First-principles data

When Ga4NP2As (P-4m2) is calculated with DD-r2SCANH, the calculated largest energy gap near the Fermi level is 1.142 eV and the calculated energy gap between occupied and unoccupied states is 1.142 eV.
We ran hybrid DFT (HSE06) on a tin substitutional on bismuth (site 2 of 2) in xilingolite (Pb₃Bi₂S₆) (x_Sn = 12.5%) (remark: doubtful) and found that its calculated largest energy gap near the Fermi level is 0.559 eV.
We ran DFT-LDA on a neutral rubidium vacancy defect in Bi1 Rb1 Sn1 (P6₃mc) (supercell of 24 atoms) and found that its calculated largest energy gap near the Fermi level is 0.207 eV and its calculated energy gap between occupied and unoccupied states is 0.000 eV.
We ran DFT (r2SCAN) on a mercury substitutional on cadmium in Cd1 Se1 Te4 Zn4 (Cm) (1/5 substitution) and found that its calculated largest energy gap near the Fermi level is 1.417 eV and its calculated energy gap between occupied and unoccupied states is 1.417 eV.
When F1 Ga1 S1 (Pnnm) is calculated with rVV10, the calculated largest energy gap near the Fermi level is 2.581 eV and the calculated energy gap between occupied and unoccupied states is 2.581 eV.
When La2 O6 Sn1 Sr1 (P2₁/c) is calculated with CAM-B3LYP, the calculated largest energy gap near the Fermi level is 6.418 eV and the calculated energy gap between occupied and unoccupied states is 6.418 eV.
We ran DFT (PBEsol) on a bismuth substitutional on hafnium (site 2 of 2) in Ba4 Hf3 S10 (I4/mmm) (1/6 substitution) (remark: doubtful: the moment doesn't fit the electron count, so bands are partly filled on this k-mesh) and found that its calculated largest energy gap near the Fermi level is 0.488 eV and its calculated energy gap between occupied and unoccupied states is 0.000 eV.
When neutral interstitial nitrogen in ordered In₀.₆Ga₀.₄N (Cm) (supercell of 30 atoms) is calculated with HSE12s (remark: doubtful: the moment doesn't fit the electron count, so bands are partly filled on this k-mesh), the calculated largest energy gap near the Fermi level is 0.745 eV, the calculated energy gap between occupied and unoccupied states is 0.000 eV, the total magnetization of the cell is 1.5 μ_B and the largest local magnetic moment (spin contribution) is 0.510 μ_B.
When a neutral Al-on-Sn antisite in CdAl2SnO6 (R3) (40-atom cell) is calculated with DD-r2SCANH (remark: doubtful: the moment doesn't fit the electron count, so bands are partly filled on this k-mesh), the calculated largest energy gap near the Fermi level is 4.278 eV, the calculated energy gap between occupied and unoccupied states is 0.000 eV, the total magnetization of the cell is 0.500 μ_B and the largest local magnetic moment (spin contribution) is 0.080 μ_B.
We ran hybrid DFT (HSE06) on a germanium substitutional on gallium (site 2 of 2) in Ag2 Cd1 Ga2 S8 Zn3 (P1) (1/4 substitution) and found that its calculated largest energy gap near the Fermi level is 1.416 eV, its calculated energy gap between occupied and unoccupied states is 0.497 eV, its total magnetization of the cell is 1 μ_B and its largest local magnetic moment (spin contribution) is 0.187 μ_B.
We ran DFT (r2SCAN) on a tungsten substitutional on niobium in Li1 Nb1 O6 Sc2 (R3) (1/4 substitution) and found that its calculated largest energy gap near the Fermi level is 3.353 eV and its calculated energy gap between occupied and unoccupied states is 0.596 eV.
We ran GW (G0W0 from r2SCAN) on Cl4 Cs2 I2 Pd1 (I4/mmm) and found that its calculated largest energy gap near the Fermi level is 1.604 eV and its calculated energy gap between occupied and unoccupied states is 1.604 eV.
We ran evGW@r2SCAN on neutral interstitial nitrogen in B3 Ba4 N6 Na1 (Im3̄m) (supercell of 28 atoms) (remark: doubtful) and found that its calculated largest energy gap near the Fermi level is 2.606 eV.
When a copper substitutional on cadmium (site 3 of 4) in Cd4 Hg1 Se6 Zn1 (P3m1) (1/16 substitution) is calculated with r2SCANh (remark: doubtful: a missing or small moment may come from starting with too little spin, or none), the calculated largest energy gap near the Fermi level is 0.759 eV, the calculated energy gap between occupied and unoccupied states is 0.000 eV, the total magnetization of the cell is 0.000 μ_B and the largest local magnetic moment (spin contribution) is 0.000 μ_B.
We ran DD-RSH-CAM on neutral gallium on the indium site (site 3 of 4) in Al2 Ga1 In4 N7 (Cm) (supercell of 28 atoms) and found that its calculated largest energy gap near the Fermi level is 2.022 eV and its calculated energy gap between occupied and unoccupied states is 2.022 eV.
We ran GW (G0W0 from HSE06) on Al2 Ga3 In1 Sb6 (C2) and found that its calculated largest energy gap near the Fermi level is 1.255 eV and its calculated energy gap between occupied and unoccupied states is 1.255 eV.
When neutral palladium on the lanthanum site in La2 O6 Pd1 Zn1 (R3̄) (supercell of 30 atoms) is calculated with sX-LDA, the calculated largest energy gap near the Fermi level is 2.224 eV, the calculated energy gap between occupied and unoccupied states is 2.224 eV, the total magnetization of the cell is 1 μ_B and the largest local magnetic moment (spin contribution) is 0.524 μ_B.
When a phosphorus substitutional on selenium in Fr1 Sc1 Se2 (P6₃/mmc) (1/16 substitution) is calculated with hybrid DFT (HSE06), the calculated largest energy gap near the Fermi level is 1.051 eV, the calculated energy gap between occupied and unoccupied states is 0.520 eV, the total magnetization of the cell is 1 μ_B and the largest local magnetic moment (spin contribution) is 0.286 μ_B.
We ran MN15 on a selenium substitutional on sulfur (6-fold site) in Ba1 Mg2 S3 (Immm) (1/27 substitution) and found that its calculated largest energy gap near the Fermi level is 4.154 eV and its calculated energy gap between occupied and unoccupied states is 4.154 eV.
We ran HLE16 on neutral phosphorus on the arsenic site in Al5 As1 Ga1 P5 (P3m1) (supercell of 48 atoms) and found that its calculated largest energy gap near the Fermi level is 2.436 eV and its calculated energy gap between occupied and unoccupied states is 2.436 eV.
We ran hybrid DFT (HSE06) on keutschite (AgCu₂AsS₄) and found that its calculated largest energy gap near the Fermi level is 1.203 eV and its calculated energy gap between occupied and unoccupied states is 1.203 eV.
When a cadmium substitutional on zinc in Cr1 Mg1 N4 Zn2 (Pmn2₁) (1/8 substitution) is calculated with hybrid DFT (HSE06), the calculated largest energy gap near the Fermi level is 2.180 eV and the calculated energy gap between occupied and unoccupied states is 2.180 eV.
When ordered AlP₀.₇₅As₀.₂₅ (Amm2) is calculated with hybrid DFT (HSE06), the calculated largest energy gap near the Fermi level is 2.069 eV and the calculated energy gap between occupied and unoccupied states is 2.069 eV.
We ran optB88-vdW on a neutral zinc vacancy defect (site 2 of 5) in Cd1 S5 Se1 Zn5 (Cm) (supercell of 36 atoms) and found that its calculated largest energy gap near the Fermi level is 1.643 eV and its calculated energy gap between occupied and unoccupied states is 0.000 eV.
We ran hybrid DFT (HSE06) on S substituting for O in Rb2PdN2O4Cl2 (Cmce) (1 in 16) and found that its calculated largest energy gap near the Fermi level is 3.124 eV and its calculated energy gap between occupied and unoccupied states is 3.124 eV.
We ran HSEsol on an aluminum substitutional on zinc in Mn1 O6 Ti2 Zn1 (R3) (1/4 substitution) and found that its calculated largest energy gap near the Fermi level is 2.549 eV, its calculated energy gap between occupied and unoccupied states is 0.000 eV and its largest local magnetic moment (spin contribution) is 4.522 μ_B.
We ran DFT (r2SCAN) on an antimony substitutional on arsenic in As2 O8 Sr1 Zr1 (C2/m) (1/6 substitution) and found that its calculated largest energy gap near the Fermi level is 3.989 eV and its calculated energy gap between occupied and unoccupied states is 3.989 eV.
We ran TM on Cu3 Nb2 O8 (P1̄) (remark: not the ground state) and found that its calculated largest energy gap near the Fermi level is 1.490 eV and its calculated energy gap between occupied and unoccupied states is 0.000 eV. Experiment gives Cu3 Nb2 O8 (P-1) a band gap of 2.5 eV (film, 145 nm, 295 K, UV-vis absorption edge).
We ran hybrid DFT (HSE06) on a bromine substitutional on sulfur (site 1 of 3) in silver thioarsenate (Ag₃AsS₄) (Pmn2₁) (1/16 substitution) and found that its calculated largest energy gap near the Fermi level is 0.729 eV, its calculated energy gap between occupied and unoccupied states is 0.729 eV, its total magnetization of the cell is 1 μ_B and its largest local magnetic moment (spin contribution) is 0.178 μ_B.
We ran B3LYP on Y3InO6 (R-3) and found that its calculated largest energy gap near the Fermi level is 5.444 eV and its calculated energy gap between occupied and unoccupied states is 5.444 eV. Experimentally, Y1.5In0.5O3 (alloy, Ia-3) has a band gap of 4.7 eV (film, UV-vis transmission).
When I4 Li2 Mg1 (Cmmm) is calculated with HISS, the calculated largest energy gap near the Fermi level is 4.821 eV and the calculated energy gap between occupied and unoccupied states is 4.821 eV.
When cubic strontium titanate (Pm3̄m) is calculated with RS-DDH, the calculated largest energy gap near the Fermi level is 3.497 eV and the calculated energy gap between occupied and unoccupied states is 3.497 eV. As measured, it has a band gap of 3.2 eV (298 K).